La2YRh4Ge3 (#115) / r2SCAN meta-GGA / ε″ (interband, 0.5 eV): 42 / ε″ (interband, 0.75 eV): 38 / ε″ (interband, 1 eV): 30 / ε″ (interband, 1.25 eV): 20 / ε″ (interband, 1.5 eV): 16 / ε″ (interband, 2 eV): 19
NbPt12Al3 (#123) / r2SCAN meta-GGA / ΔEf: -0.7 eV/atom
ScRhAuZn (#216) / r2SCAN meta-GGA / 3d-projected electron count per Zn site in the occupied bands: 10 / normalized first moment of the occupied Zn 3d projected density of states about EF: -7.43 eV
ordered W0.5Mo0.5S2 (#187) / r²SCAN+rVV10 / electron effective mass mn* (density of states): 2.3 m0 / effective density of states for electrons at T = 300 K: 9e+19 cm⁻³ / energy separation to the next conduction band: 0.37 eV / effective mass of a hole (m*h): 0.73 m0 / density of states effective mass of holes: 0.72 m0 / Nv at 300 K: 1.5e+19 cm⁻³
YRh6In5 (#65) / r2SCAN meta-GGA / abs. cross section per particle volume (small sphere in water, 400–700 nm): 16 μm²/μm³ / abs. cross section per particle volume (small sphere in water, 700–1350 nm): 6.0 μm²/μm³
YCo4Sb2 (#136) / r2SCAN meta-GGA / electric field gradient (EFG) Vzz at yttrium nuclei: 2.82 ×10²¹ V/m² / Y quadrupolar asymmetry parameter ηQ: 0.47 / electric field gradient (EFG) Vzz at cobalt nuclei: 2.49 ×10²¹ V/m² / Co quadrupolar asymmetry parameter ηQ: 0.55 / magnitude of CQ(Co): 25.3 MHz / Co NQR frequency ν_NQR (highest line): 5.24 MHz
ScPd2ZnAl2 (P-3m1) / r2SCAN meta-GGA / bulk modulus B: 118 GPa
Ba2MnAlTe5 (Cmc21) / r²SCAN+rVV10 / N(EF) including spin-orbit coupling: 0.24 per eV per atom
CoFe2(PO4)3 (#167) / r²SCAN+U / electric field gradient (EFG) Vzz at phosphorus nuclei: 1.96 ×10²¹ V/m² / P quadrupolar asymmetry parameter ηQ: 0.41
WPdAu (#129) / r2SCAN meta-GGA / ε′(633 nm): -10 / ε2 at 633 nm: 26
Ag2AsSe5 (#1) / r²SCAN+rVV10 / nearest-neighbour spacing d(Se–Se): 2.32 Å / As–Se nearest-neighbor distance: 2.35 Å / Ag–Se nearest-neighbor distance: 2.55 Å
CaMg2Au4 (#139) / r2SCAN meta-GGA / 5d-projected electron count per Au site in the occupied bands: 9.8 / normalized first moment of the occupied Au 5d projected density of states about EF: -4.80 eV
SrRuO4F (#12) / r²SCAN shifted to the HSE06 gap / theoretical E_onset − Eg: 0.01 eV / direct absorption edge (α = 10 μm⁻¹): 1.75 eV / direct-transition absorption coefficient α(589 nm): 0.31 per μm / maximum theoretical PV efficiency for a 0.5-micrometer-thick absorber (direct absorption only): 12.0 %
Ti3O (#65) / r2SCAN meta-GGA / cell volume per atom: 13 Å³/atom; vs expt.: Ti3O (P-31c): volume 13.72 Å³/atom (diffraction)
zirconium diphosphide (#140) / r2SCAN meta-GGA / 450 nm reflectance: 47 % / 550 nm reflectance: 44 % / 633 nm reflectance: 41 % / 650 nm reflectance: 41 %
La2NiPuO8 (#2) / r²SCAN+U / theoretical band gap: 1.1 eV
Li2AuCd2 (#12) / r2SCAN meta-GGA / plasma frequency ωp: 7.12 eV / RMS Fermi velocity: 10.8 ×10⁵ m/s / ρλ: 11.1 ×10⁻¹⁶ Ω m² / smallest intraband plasma frequency: 5.87 eV / largest principal value of ωp: 7.69 eV / product of resistivity and electron mean free path along the most favourable axis: 9.92 ×10⁻¹⁶ Ω m²
CaBe2Ge2-type SrPd2Sb2 / r2SCAN meta-GGA / 450 nm reflectance: 21 % / 550 nm reflectance: 52 % / 633 nm reflectance: 62 % / 650 nm reflectance: 63 %
Np2CmO6 (P-3m1) / r2SCAN meta-GGA / net magnetic moment: 12 μB per formula unit / saturation magnetization: 1.17 T / Fermi-level spin polarization: 100 %
Ba2Cu5Ga4 (#69) / r2SCAN meta-GGA / ΔEf: -0.2 eV/atom
Y2NiFeO6 (#14) / r²SCAN+U (remark: metallic, and in good metals electrons carry most of the heat) / B/G ratio: 2.46 / speed of sound (longitudinal): 6.96 km s⁻¹ / vt: 3.57 km s⁻¹ / mean sound speed: 4.00 km s⁻¹ / Debye temperature TD: 536 K / amorphous limit of the lattice thermal conductivity: 1.6 W/m·K
Hf2WMn3 (#166) / r2SCAN meta-GGA / bulk modulus B: 172 GPa
CaYAgSe2S (#63) / r²SCAN shifted to the HSE06 gap / n∞: 2.59 / ε_inf: 6.70 / optical constant n at 589 nm: 2.80 / Δn(λ → ∞): 0.057 / Δn(589 nm): 0.079 / direct absorption edge (α = 1 μm⁻¹): 2.70 eV
Cs2Rb2ZnAs2 (#166) / r²SCAN+rVV10 / CBM effective mass: 0.29 m0